Computed values

Q: What does PET-OMat-S (machine-learned potential) give for Hf2PdNiSi4 (space group #6)?
A: The bulk modulus is 135 GPa.

Task: estimate the PET-OMat-S (machine-learned potential) result for YScSi (space group #139).
Answer: bulk modulus 70 GPa

Task: estimate the PET-OMAD-S (machine-learned potential) result for Hf5VC6 (space group #12).
Answer: bulk modulus 238 GPa

Q: What does PET-MAD-S 1.6 (machine-learned potential) give for BaSrAgAs (space group #216)?
A: The bulk modulus is 37 GPa.

Experimentally, Li2S (Fm-3m) has a bulk modulus of 41 GPa.
Task: estimate the PBEsol result for antifluorite lithium sulphide (space group #225).
Answer: bulk modulus 43 GPa

Q: What does PET-MAD-S 1.6+D3(BJ) (machine-learned potential) give for BaVAsO6 (space group P-31m)?
A: The bulk modulus is 112 GPa.

Q: What does r2SCAN give for Sc2FeAl4Sn2 (space group I4/mmm)?
A: The bulk modulus is 90 GPa.

Q: What does GFN1-xTB (tight binding) give for ordered In0.2Ga0.8P (space group #8)?
A: The bulk modulus is 71 GPa.